Simulation summary

Compound & Space group & Method & Optical dielectric constant ε∞ calculated with HSE06 & lab value \\
\hline
Y3In2Ga3O12 & Ia-3d & HSE06, on the structure from r²SCAN & 3.69 & - \\
tetragonal Sr2MgWO6 & - & HSE06, on the structure from r²SCAN & 3.87 & - \\
wilhelmkleinite (ZnFe2(AsO4)2(OH)2) & - & HSE06, on the structure from r²SCAN+U & 3.61 & - \\
Fe7Si4O16 & #14 & HSE06, on the structure from r²SCAN+U & 3.68 & - \\
Ti2SnO6 & #162 & HSE06, on the structure from r²SCAN & 5.12 & - \\
BaCu2O2 & #141 & HSE06, on the structure from r²SCAN+rVV10 & 4.78 & - \\
Fe2O(PO4) & #15 & HSE06, on the structure from r²SCAN+U & 7.68 & - \\
zinc blende ZnSe & #216 & HSE06, on the structure from r²SCAN+rVV10 & 6.02 & electronic permittivity 5.9 \\
SrCaLaBiO6 & #7 & HSE06, on the structure from r²SCANh & 3.90 & - \\
ordered Sc0.25Ga0.75N & #8 & HSE06, on the structure from r²SCAN & 5.41 & - \\